Computed values

According to PET-OMat-S (machine-learned potential), Ga4TiLa (space group P6/mmm) has a bulk modulus of 76 GPa.

According to PBEsol, SnRb8GeS8 (space group F-43m) (under uniaxial strain of +1.5% in the [001] direction) has a density ρ of 3.207 g/cm3, an average nearest-neighbor distance of 2.756 Å, a shortest Sn–X distance (X in the first shell) of 2.406 Å, a longest center-to-vertex distance in the Sn coordination polyhedron of 2.406 Å and an avg. transverse strain εT of -0.315 %.

At the PET-OMat-S (machine-learned potential) level, ordered Ba0.75Sr0.25Si2 (space group R32) (ε_biax = +1.6% in the (11-20) plane, all other strains zero) shows an elastic strain energy of 4.679 meV/atom and an average in-plane stress (tensile positive) of 1.805 GPa.

At the PBE level, NaTlI2 (space group P4/mmm) shows a hole conductivity effective mass (directional harmonic mean) of 0.658 m₀.

At the PBE level, ordered Ge1.5Si1.5N4 (space group R3) shows an electron effective mass m* of 0.34 m₀.

According to SCAN, Re2B (space group I4/mcm) has a volume per atom of 11.3 Å³/atom.

At the PBEsol level, NbWAsP3 (space group Cm) (-1.2% biaxial strain in the (001) plane) shows a unit-cell parameter a of 8.685 Å, a b of 3.183 Å, a unit-cell parameter c of 7.582 Å, a density ρ of 8.046 g/cm3, an average nearest-neighbor distance of 2.424 Å and a shortest As–X distance (X in the first shell) of 2.544 Å.

According to r2SCAN+D3(BJ), SnHfS2Se2 (space group P3m1) ([11-20] axis strained by -2.25%, remaining dimensions unchanged) has an elastic strain energy of 5.256 meV/atom and a uniaxial stress (tension positive) of -3.144 GPa.

At the PW91 level, Nb5ZrN6 (space group R32) (remark: doubtful: it includes the strain energy of another functional's geometry) shows a formation energy per atom of -1.46 eV atom⁻¹.

At the MACE-MPA-0 (machine-learned potential) level, MnBaO3 (space group P6_3cm) shows a volume per atom of 14.6 Å³/atom. As measured, it has a volume of 13.46 Å³/atom (diffraction).

At the PBE+D3 level, SnZnS3 (space group P3m1) (P3m1 starting geometry) (remark: doubtful: the gap is so narrow that the bands may be inverted) shows an electron effective mass m* of 0.38 m₀.

According to PET-OMAD-S+D3(BJ) (machine-learned potential), beta-CuCl ([1-100] axis strained by +1.6%, remaining dimensions unchanged) has a lowest ω_opt(Γ) (< 0 if imaginary) of 22.28 cm^-1.